DFT results

formula & symmetry & system & method & remark & result & experimental value \\
\hline
RuSn2 & I4/mcm & +2% equibiaxial strain in (110) & r2SCAN & - & strain normal to the (110) plane -1.494 % & - \\
Li2O & P4_2/mnm & - & PBEsol & - & lattice constant a 4.288 Å; lattice constant c 3.065 Å; density 1.760 g/cm³; mean distance to the nearest neighbour 1.890 Å; shortest distance from O to its first shell of neighbours 1.890 Å; longest distance from O to its first shell of neighbours 1.911 Å & Li2O (Fm-3m): density 2013 kg/m³ (298 K) \\
Nb2W2TiC5 & P3m1 & - & rSCAN & - & energy of formation -0.3 eV per atom & - \\
TiMoS3Se & P3m1 & +2.25% uniaxial deformation along [11-20], cell otherwise fixed & rVV10 & without LO-TO splitting & top optical phonon 390 cm⁻¹ & - \\
Zr3Ti3Ge2As & P-62m & +1% biaxial strain in the (0001) plane & HISS & - & density of states within about 0.2 eV of the Fermi level 0.245 states/eV per atom; energy relative to the unstrained cell 3.345 meV/atom; mean in-plane stress, positive in tension 2.734 GPa & - \\
AlNb2Mo3 & Cmmm & - & PBEsol & - & volume 16 Å³ per atom & - \\
1T-PtS2 & P-3m1 & - & SevenNet-l3i5+D3(BJ) (machine-learned potential) & without LO-TO splitting & top optical phonon 301 cm⁻¹ & PtS2 (P-3m1): highest zone-centre phonon 343 cm⁻¹ (film, Raman) \\
InGa3P3Sb & Pm & - & r2SCAN+rVV10 & - & calculated band gap 0.2 eV & - \\
La4Ag3Zn & P4/mmm & - & LDA & - & density of states within about 0.2 eV of the Fermi level 1.063 states/eV per atom & - \\
Mn2SiSe4 & Cmmm & - & HSE06 & - & elastic Debye temperature 310.4 K & - \\
Ir6Zn3Al2Ga & Immm & +2.4% shear strain between [001] and [010] & HSE06 & - & density of states within about 0.4 eV of the Fermi level 0.194 states/eV per atom; energy relative to the unstrained cell 3.350 meV/atom; shear stress 3.291 GPa & - \\
ordered Al0.5Ga1.5Se3 & P1 & - & HSE06 & without LO-TO splitting & top optical phonon 405 cm⁻¹ & - \\
GaAl2Ge & R3m & - & PBEsol & - & energy of formation 0.1 eV per atom & - \\
ZrSc5C3 & Cm & - & HSE06 & - & calculated band gap 0.0 eV & - \\
Sr2MgIn3 & Cm & - & PBEsol & - & resistivity at 300 K 45 μΩ cm & - \\
YTi3 & P63/mmc & on the lattice of YZr3 & HSE06 & - & density of states within about 0.2 eV of the Fermi level 0.977 states/eV per atom & - \\